Crystal & Symmetry & Case & Functional & Result & observed \\
\hline
rhombohedral HfCoSi & R-3m, #166 & - & SevenNet-l3i5 (machine-learned potential) & C44 45.91 GPa; Poisson's ratio (Voigt–Reuss–Hill average) 0.388; longitudinal wave speed cL in a polycrystal 4.626 km/s; polycrystalline shear wave velocity 1.980 km/s; Debye temperature from elastic wave velocities 262.6 K & - \\
cubic NbCu2 & Fd-3m, #227 & - & HSE06 & C44 49.84 GPa; highest spin magnetic moment among all atomic sites 1.167 μB; Poisson's ratio (Voigt–Reuss–Hill average) 0.335; longitudinal wave speed cL in a polycrystal 5.228 km/s; polycrystalline shear wave velocity 2.603 km/s; Debye temperature from elastic wave velocities 361.3 K & - \\
Gd3Co2Zn & P4/mmm & on the lattice of Lu3Co2Zn & PET-OMat-S (machine-learned potential) & C44 40.08 GPa; Poisson's ratio (Voigt–Reuss–Hill average) 0.323; longitudinal wave speed cL in a polycrystal 3.934 km/s; polycrystalline shear wave velocity 2.010 km/s; Debye temperature from elastic wave velocities 252.3 K & - \\
Ga5AlP3As3 & P3m1 & - & PET-OMAD-S (machine-learned potential) & C44 35.45 GPa; Poisson's ratio (Voigt–Reuss–Hill average) 0.263; estimated Vickers hardness (empirical correlation) 6.100 GPa; longitudinal wave speed cL in a polycrystal 5.299 km/s; polycrystalline shear wave velocity 3.004 km/s; Debye temperature from elastic wave velocities 358.0 K & - \\
tetragonal Co9B2Ge4 & I-42m, #121 & - & SevenNet-0 (machine-learned potential) & C44 40.46 GPa; Poisson's ratio (Voigt–Reuss–Hill average) 0.372; longitudinal wave speed cL in a polycrystal 5.470 km/s; polycrystalline shear wave velocity 2.470 km/s; Debye temperature from elastic wave velocities 374.8 K & - \\
hexagonal AgCu6Ge & P-6m2, #187 & - & SevenNet-l3i5 (machine-learned potential) & C44 28.65 GPa; Poisson's ratio (Voigt–Reuss–Hill average) 0.391; longitudinal wave speed cL in a polycrystal 4.375 km/s; polycrystalline shear wave velocity 1.853 km/s; Debye temperature from elastic wave velocities 264.5 K & - \\
CsCuF6 & R-3 & - & PET-MAD-S 1.6 (machine-learned potential) & C44 1.19 GPa; Poisson's ratio (Voigt–Reuss–Hill average) 0.341; longitudinal wave speed cL in a polycrystal 2.104 km/s; polycrystalline shear wave velocity 1.033 km/s; Debye temperature from elastic wave velocities 135.0 K & - \\
tetragonal Ti5Ni3 & P4/mmm, #123 & - & SevenNet-0 (machine-learned potential) & C44 31.12 GPa; Poisson's ratio (Voigt–Reuss–Hill average) 0.411; longitudinal wave speed cL in a polycrystal 5.471 km/s; polycrystalline shear wave velocity 2.126 km/s; Debye temperature from elastic wave velocities 296.8 K & - \\
MoCo5Al2 & R-3m & - & MACE-MPA-0 (machine-learned potential) & C44 37.87 GPa; Poisson's ratio (Voigt–Reuss–Hill average) 0.417; longitudinal wave speed cL in a polycrystal 5.888 km/s; polycrystalline shear wave velocity 2.221 km/s; Debye temperature from elastic wave velocities 327.7 K & - \\
cubic Co3Sb & Pm-3m, #221 & - & r2SCAN & C44 148.6 GPa; Poisson's ratio (Voigt–Reuss–Hill average) 0.250; longitudinal wave speed cL in a polycrystal 6.248 km/s; polycrystalline shear wave velocity 3.608 km/s; Debye temperature from elastic wave velocities 518.5 K & - \\
trigonal MgCdTe2 & P-3m1, #164 & - & MACE-MPA-0 (machine-learned potential) & C44 9.99 GPa; Poisson's ratio (Voigt–Reuss–Hill average) 0.370; longitudinal wave speed cL in a polycrystal 3.397 km/s; polycrystalline shear wave velocity 1.542 km/s; Debye temperature from elastic wave velocities 170.7 K & - \\
tetragonal V2MoSi2 & P4/mbm, #127 & on the lattice of Ta2MoSi2 & PET-OMat-S (machine-learned potential) & C44 69.55 GPa; Poisson's ratio (Voigt–Reuss–Hill average) 0.242; longitudinal wave speed cL in a polycrystal 6.004 km/s; polycrystalline shear wave velocity 3.502 km/s; Debye temperature from elastic wave velocities 464.8 K & - \\
rhombohedral Sc4PtNi2Sn & R-3m, #166 & on the lattice of Sc4PtNi2Ga & MACE-MPA-0 (machine-learned potential) & C44 19.66 GPa; Poisson's ratio (Voigt–Reuss–Hill average) 0.399; longitudinal wave speed cL in a polycrystal 4.624 km/s; polycrystalline shear wave velocity 1.898 km/s; Debye temperature from elastic wave velocities 247.7 K & - \\
hexagonal In4SiC4 & P63mc, #186 & - & PBEsol & C44 56.95 GPa; Poisson's ratio (Voigt–Reuss–Hill average) 0.275; longitudinal wave speed cL in a polycrystal 5.512 km/s; polycrystalline shear wave velocity 3.072 km/s; Debye temperature from elastic wave velocities 409.5 K & - \\
Li & Im-3m & - & LDA & C44 14.16 GPa; Poisson's ratio (Voigt–Reuss–Hill average) 0.356 & C44 = 9.9 GPa, Poisson's ratio = 0.3734 (cubic, 298 K) \\
rhombohedral InSnTe & R-3m, #166 & - & SevenNet-l3i5+D3(BJ) (machine-learned potential) & C44 6.03 GPa; Poisson's ratio (Voigt–Reuss–Hill average) 0.337 & - \\